Simulation summary

We ran r2SCAN+rVV10 on UBr4Cl (space group P-1, no. 2) and found that its volume is 34 Å³/atom.

When Sr3NiOs2O9 (space group P-3m1) is calculated with r2SCAN+U, the volume is 12 Å³/atom.

We ran r2SCAN meta-GGA on SrMg3Ga2 (space group Immm, no. 71) and found that its volume is 24 Å³/atom.

We ran r2SCAN meta-GGA on In2O3 (space group R-3, no. 148) and found that its volume is 13 Å³/atom. When In2O3 (R-3c) is measured, the volume is 12.61 Å³/atom (diffraction).

We ran r2SCAN meta-GGA on Zr3IrPdAuZn3 (space group P-6, no. 174) and found that its volume is 17 Å³/atom.

We ran r2SCAN+U on SrLa2Mn2O7 (space group I4/mmm, no. 139) and found that its volume is 13 Å³/atom.

When KTl2NpBr6 (space group P21/c) is calculated with r2SCAN+rVV10, the volume is 35 Å³/atom.

We ran r2SCAN+U on Ca2NiIO6 (space group P21/c, no. 14) and found that its volume is 12 Å³/atom.